| Crystal | Symmetry | Case | Theory | Plasma energy of the free electrons [eV] | observed |
|---|---|---|---|---|---|
| HfN | P63/mmc | - | r2SCAN, from the optical spectrum | 4.19 | HfN (Fm-3m): plasma energy 8.09 eV (film, 295 K, Drude-Lorentz fit to published optical spectra) |
| K2ZnSb | R3m | - | r2SCAN, from the optical spectrum | 2.13 | - |
| Ga6ON5 | #156 | wavelength: 555, thickness: 200 | PBEsol, from the optical spectrum | 2.15 | - |
| Sc4AlO3 | #194 | - | r2SCAN, from the optical spectrum | 3.09 | - |